## SrIn₂O₄ [P2₁/m, No. 11]
SevenNet-0 (machine-learned potential) results
volume: 15.3 Å³/atom
measured: SrIn2O4 (Pnma): volume 13.10 Å³/atom (diffraction)